Computed values

Crystal, Symmetry, System, Theory, Remark, Result, measured
orthorhombic Ta3O8, Pmma, -, vdW-DF3-opt2, -, calculated band gap Eg 0.00 eV, -
monoclinic Cu2TiTe3, P2_1/m, -, HSE06+D3(BJ), doubtful: the gap is so narrow that the bands may be inverted, electron effective mass 0.44 m_e, -
monoclinic Ba2SrTi3O9, Pm, -, SevenNet-0 (machine-learned potential), -, V/N 13.2 Å³/atom, -
rhombohedral NiCu3Al3, R3m, -, MACE-MPA-0 (machine-learned potential), without LO-TO splitting, highest Γ-point phonon frequency 332 cm^-1, -
Fe2ZnAl, I4/mmm, spins ferromagnetic, HSE06, -, calculated band gap Eg 0.00 eV, -
tetragonal Cr4Mg, I4/m, -, HSEsol+SOC, -, calculated band gap Eg 0.00 eV, -
triclinic BaSrIn4O8, P1, -, PBEsol, -, calculated minimum direct band gap 1.272 eV, -
SrNbB4, P6/mmm, -, PBEsol, -, "crystal density 5.646 g/cm³; nearest-neighbor distance averaged over all atoms 2.089 Å; lattice parameter a 3.120 Å; c 7.807 Å; ⟨dNN⟩ (Sr site, 12-fold coordination) 2.890 Å", -
monoclinic Li7Cu, C2/m, -, r2SCAN, -, formation energy from the elements 0.03 eV/atom, -
hexagonal nickel ditelluride, P6_3/mmc, -, r2SCAN, doubtful: it includes the strain energy of another functional's geometry, energy relative to the R-3m phase 89.36 meV per atom, -
PbSiOSe2, P212121, -, PBEsol, -, lowest ω_opt(Γ) (< 0 if imaginary) 23.47 cm^-1, -
cubic iron palladium, Pm-3m, -, PBEsol, not the ground state, maximum local spin moment 3.005 μ_B, "FePd (P4/mmm): ordered moment = 3.01 μB (powder, for Fe, neutron diffraction at room temperature)"
monoclinic C4H7I2NTe2, Cc, [001] axis strained uniaxially by +1.2%, PBEsol, doubtful, electron effective mass 1.92 m_e, -
orthorhombic YLuSi2, Amm2, -, PBEsol, -, B0 99 GPa, -
monoclinic C2H6Cl2SO, P2_1, -, r2SCAN+D3(BJ), -, formation energy from the elements -0.31 eV/atom, -
FeCoIn, I4mm, -, MACE-MPA-0 (machine-learned potential), -, C44 74.11 GPa; polycrystalline Poisson's ratio ν (Hill average) 0.329; polycrystalline longitudinal sound velocity 4.526 km s⁻¹; polycrystalline shear wave velocity 2.283 km s⁻¹; θD from elastic constants 312.1 K, -